Simulation summary

Re5Ga [Cmmm] was studied in DFT-PBEsol, where its DOS near E_F (about ±0.2 eV) equals 0.950 states/eV per atom, its VRH shear modulus G equals 78.87 GPa, its Young's modulus (Voigt–Reuss–Hill average) equals 218.8 GPa, its polycrystalline Poisson's ratio ν (Hill average) equals 0.387, its longitudinal wave speed c_L in a polycrystal equals 4.737 km s⁻¹ and its isotropic aggregate V_S equals 2.033 km s⁻¹.
Ni3GeS4 [Pmm2] was studied in DFT (r2SCAN), where its ΔH_f equals -0.37 eV atom⁻¹.
C18H10S4 [P-1] (pressurized to 6 GPa) was studied in DFT (LDA), where its computed minimum direct band gap equals 0.606 eV.
FeCo2Pb [Fm-3m] was studied in DFT-PBEsol, where its ΔH_f equals 0.35 eV atom⁻¹.
Within DFT (r2SCAN), Sr2Pt4Ga3Al [P-4m2] (+2% strain along [001], no Poisson relaxation) is found to have a ⟨d_NN⟩ of 2.705 angstrom, a minimum first-shell coordination distance d_min of Al of 2.564 angstrom and a longest Al–X distance (X = first-shell neighbor) of 2.564 angstrom.
Within r2SCAN+D3(BJ), SnTeS4 [P-1] (ε_biax = -0.5% in the (100) plane) is found to have an average volume per atom of 23.8 Å³/atom.
Co2Mo2Si3Ge [P4mm] was studied in BEEF-vdW, where its average volume per atom equals 12.8 Å³/atom.
Within MACE-MPA-0 (machine-learned potential), FeCo2Pt [P4/mmm] is found to have an average volume per atom of 12.6 Å³/atom.
Within hybrid DFT (HSE06), SrY2Cl8 [P4/mmm] is found to have a computed minimum direct band gap of 4.623 eV and a m_h* (harmonic average over directions) of 1.083 m₀.
LiAgScAlSe4 [Ama2] was studied in DFT (r2SCAN) (remark: doubtful), where its m_h* (harmonic average over directions) equals 1.101 m₀.
Within N12, ScNi2Si3 [I4/mmm] (+3% uniaxial strain along [100]) is found to have a DOS near E_F (about ±0.4 eV) of 0.495 states/eV per atom, a strain-induced change in total energy of 6.802 meV atom⁻¹ and a σ_uniaxial (tensile > 0) of 5.359 GPa.
Pt3Al [Pm-3m] was studied in PBEsol+SOC, where its DOS near E_F (about ±0.2 eV) equals 0.664 states/eV per atom and its mean magnitude of the group velocity on the Fermi surface equals 3.520 10⁵ m/s.
As2Te3 (arsenic telluride) [R-3c] was studied in MACE-MPA-0 (machine-learned potential), where its average volume per atom equals 30.3 Å³/atom. In experiments on As2Te3 (C2/m), the volume is 28.35 Å³/atom (300 K, diffraction).
Ti5Ge2Si3 [P2/m] was studied in DFT (r2SCAN), where its average volume per atom equals 14.9 Å³/atom.
Within rVV10, TiSnTaS6 [P3m1] (+1% strain along [11-20], no Poisson relaxation) is found to have a computed bandgap energy of 0.00 eV.
CuScF4 [P-43m] (pressurized to 4 GPa) was studied in hybrid DFT (HSE06), where its computed bandgap energy equals 2.58 eV.
Within MACE-MPA-0 (machine-learned potential), AgPSe [Pnma] (+0.8% biaxial strain in the (001) plane) is found to have a strain-induced change in total energy of 0.423 meV atom⁻¹ and an average in-plane normal stress (+ tensile, − compressive) of 0.360 GPa.
Within hybrid DFT (HSE06), VF3 (vanadium(III) fluoride) [Pm-3m] (up-up-down-down spin configuration) (remark: doubtful: the run may have ended in a false, metastable or unconverged electronic or spin state) is found to have an energy relative to the ferromagnetically initialized solution of -11.75 meV per V atom.
Within EAM (force field), Pd7Au2 [P-31m] is found to have a lowest zone-centre optic mode frequency (negative when imaginary) of 61.61 cm^-1.
HgMg3S3Te [R3m] was studied in PET-MAD-S 1.6 (machine-learned potential), where its C44 equals 16.77 GPa, its polycrystalline Poisson's ratio ν (Hill average) equals 0.340, its longitudinal wave speed c_L in a polycrystal equals 4.346 km s⁻¹, its isotropic aggregate V_S equals 2.141 km s⁻¹ and its Debye temperature derived from elastic moduli equals 242.4 K.
Within DFT-PBEsol, Co5Cu [P-6m2] is found to have a D_calc of 9.424 g/cm³, a ⟨d_NN⟩ of 2.421 angstrom, a lattice parameter along the a axis of 2.461 angstrom, a unit-cell parameter c of 12.04 angstrom and a mean distance between the cobalt site and the 12 closest atoms of 2.453 angstrom.
Within DFT-PBEsol, Ru6Al2GaB6 [C2/m] (lattice fixed to that of Fe6Al2GaB6) is found to have a computed bandgap energy of 0.00 eV.
Within HSEsol, Cr6InP [Pm-3] (on the lattice of Cr6AlP) is found to have a compression modulus of 325 GPa.
chloranil (C6Cl4O2) (pressurized to 3 GPa) was studied in rVV10 (remark: doubtful), where its average electron effective mass equals 2.50 m₀.